Compound & Space group & Case & Theory & Remark & Result & experiment \\
\hline
ZrO$_2$ & Pbcn & - & rigid-ion Morse (force field) & - & volume 13 Å³ per atom & ZrO2 (P21/c): volume = 11.88 Å³/atom (diffraction) \\
Mn2AuZn & P4/mmm & - & PBEsol & - & density of states within about 0.4 eV of the Fermi level 0.609 states/eV per atom; largest spin moment on one atom 3.489 μB & - \\
Y$_2$Sc$_2$GaN$_5$ & R3m & -1% biaxial strain in the (0001) plane & MS2 & - & hole mass (harmonic mean over directions) 0.663 m_e & - \\
IrMoO$_5$ & Pmma & +1.2% shear strain between [001] and [010] & r2SCAN & doubtful: the cell may not be fully relaxed & mean distance to the nearest neighbour 1.900 Å; shortest distance from O to its first shell of neighbours 1.869 Å & - \\
Ni$_6$GeSi & P4/mmm & -2% uniaxial strain along [001] & r2SCAN & - & theoretical band gap 0.0 eV & - \\
B$_3$NP$_2$ & P3m1 & - & GFN1-xTB (tight binding) & - & volume 10 Å³ per atom & - \\
NiPt$_6$Si & P4/mmm & - & PBEsol & - & density 18.43 g/cm³; mean distance to the nearest neighbour 2.707 Å; lattice constant a 3.851 Å; lattice constant c 7.635 Å; mean distance from the Ni site to its 12 nearest neighbours 2.721 Å & - \\
GeBi2Te4 & - & sheet, +0.8% uniaxial strain in its plane, at right angles to a shortest lattice vector & GLLB-SC & - & theoretical band gap 1.7 eV & - \\
MgZn$_5$O$_6$ & Cm & - & rigid-ion Morse (force field) & without LO-TO splitting & highest zone-center phonon frequency 669 cm⁻¹ & - \\
RbCoSnF$_7$ & Cmcm & - & PBE+U & - & theoretical gap between filled and empty bands at the mesh's k-points, which can be wider than the band gap (0 if under 0.1 eV) 2.63 eV & - \\
Ca2AsBr & P-6m2 & - & optB88-vdW & - & formation energy -1.6 eV per atom & - \\
TaNbC$_2$ & Pmma & - & PBEsol & - & density of states within about 0.2 eV of the Fermi level 0.385 states/eV per atom; shear modulus (Hill average) 156.9 GPa; Young's modulus (Hill average) 405.9 GPa; Poisson's ratio (Hill average) 0.293; longitudinal speed of sound in a polycrystal 6.895 km/s; transverse speed of sound in a polycrystal 3.729 km/s & - \\
Li₄HgGeO₄ & C2/m & - & PBEsol & - & formation energy -1.4 eV per atom & - \\
ordered Ba₀.₅Sr₀.₅HfO₃ & No. 123 & (001) biaxial strain, ε = -2% & HSE06@PBE & - & theoretical smallest direct gap 5.630 eV & - \\
Ta2Nb3C2N3 & Amm2 & - & MACE-MPA-0 (machine-learned potential) & without LO-TO splitting & highest zone-center phonon frequency 556 cm⁻¹ & - \\
MgSiN$_2$ & P$\bar{6}$m2 & - & SevenNet-0 (machine-learned potential) & - & volume 10 Å³ per atom & - \\